Computed values

## Mg3O(OH)4 (P-3m1)
rev-vdW-DF2 results
formation enthalpy: -2.0 eV/atom

## Sn3Te2S (P-3m1)
r2SCAN+rVV10 results
ρ: 6.15 g/cm^3
energy above the convex hull of competing phases: 48 meV atom⁻¹
cohesive energy Ec: 3.39 eV/atom
N(EF): 0.01 per eV per atom

## LiLa2MoO6 (P21/c), (10-2) surface
r²SCAN results
surface energy σ: 0.9 J m-2

## Hf2AlSi2 (Immm)
r²SCAN results
formation enthalpy: -0.7 eV/atom

## Sr2TiRuO6 (P4/mmm)
r²SCAN results
remark: the magnetic order is undecided
largest site-resolved magnetic moment: 1.10 μB
saturation magnetic polarisation Js: 0.00 T
absolute spin polarisation at the Fermi level: 0.00 %
energy of the lowest non-ferromagnetic order relative to the ferromagnetic state: -1 meV per magnetic atom

## ScIrO4 (P21/c), (100) surface
r²SCAN results
surface energy σ: 1.1 J m-2

## SrMn4O8 (C2/m)
derived from the RPA on the spins' coupling (on r2SCAN+U's orbitals) results
EFM − E_AFM for the lowest antiparallel configuration (RPA): 0.5 meV per magnetic atom

## CuAuSn (I4/mmm)
GGA-PBEsol results
formation enthalpy: -0.1 eV/atom

## Th2TiAl3 (R-3m)
derived from the RPA on the volume (on r2SCAN's orbitals) results
RPA partial density of Th: 5.72 g/cm^3

## Mn3Sb (P63/mmc)
r²SCAN results
ρ: 7.20 g/cm^3
energy above the convex hull of competing phases: 101 meV atom⁻¹
cohesive energy Ec: 3.09 eV/atom
N(EF): 0.69 per eV per atom

## RhZn (Pm-3m)
r²SCAN results
energy to release solid Zn: 0.87 eV per Zn atom
first-step mass loss due to Zn release: 38.9 %

## defect chalcopyrite mercury gallium telluride
r2SCAN+rVV10 results
formation enthalpy: -0.3 eV/atom

## Bi2CuFeO6 (R3)
r2SCAN+U results
ρ: 8.69 g/cm^3
energy above the convex hull of competing phases: 64 meV atom⁻¹

## PdAl2 (Fm-3m)
MS2 results
net spin moment: 0.0 μB/atom

## (110)-oriented VMnGa5 surface (P4/mbm)
r²SCAN results
work function Φ: 4.4 eV

## benitoite-type BaSi4O9
r²SCAN results
formation enthalpy: -3.1 eV/atom

## TeSe (P1)
r2SCAN+rVV10 results
G: 14 GPa
Young's modulus of elasticity: 35 GPa

## spinel cadmium indium oxide (Fd-3m)
HSE results
computed direct band gap: 2.61 eV

## (100)-oriented Ti4CO5 surface (C2/m)
r²SCAN results
work function Φ: 3.4 eV

## ZrP2Se6 (P42/m)
r²SCAN results
bulk modulus: 22 GPa

## rock salt yttrium monobismuthide
r2SCAN+D4 results
formation enthalpy: -1.1 eV/atom
experiment: formation enthalpy -44 kcal/mol (NaCl type)

## K2WCl6 (I4/mmm)
r²SCAN results
net spin moment: 0.0 μB/atom

## Zn2SeS (P-4m2), (112) surface
r²SCAN results
surface energy σ: 0.5 J m-2

## C54 TiSi2 (Fddd), (011) surface
r²SCAN results
work function Φ: 5.0 eV
experiment: TiSi2 (Fddd): work function 4.53 eV (photoemission in ultrahigh vacuum)

## CaPbAl4O8 (Imm2)
HSE results
computed band gap: 5.2 eV

## KLiBeO2 (C2/c)
r²SCAN results
ρ: 2.85 g/cm^3
energy above the convex hull of competing phases: 25 meV atom⁻¹
cohesive energy Ec: 4.57 eV/atom

## H5As3O10 (P-1)
r2SCAN+rVV10 results
G: 22 GPa
Young's modulus of elasticity: 53 GPa

## Föppl-structure dilithium peroxide
G0W0@r2SCAN results
computed minimum direct gap minus fundamental gap from G0W0, excluding exciton binding: 0.00 eV

## CuNbO3F (P-1)
r²SCAN results
ρ: 5.35 g/cm^3
energy above the convex hull of competing phases: 58 meV atom⁻¹
cohesive energy Ec: 5.55 eV/atom

## Fe2O3 (iron sesquioxide) (Ia-3)
r2SCAN+U results
ρ: 5.07 g/cm^3
energy above the convex hull of competing phases: 39 meV atom⁻¹
experiment: Fe2O3 (haematite, R-3c): density 5.3 g/cm³ (specific gravity)

## Fe3Al (Fm-3m)
OFR2 results
net spin moment: 1.5 μB/atom
experiment: saturation moment per atom 1.3 μB

## Mn3O4 (trimanganese tetroxide) (I41/amd)
r2SCAN+U results
bulk modulus: 142 GPa
experiment: bulk modulus 137 GPa (hausmannite, powder, isothermal, K' assumed 4, diamond anvil cell XRD)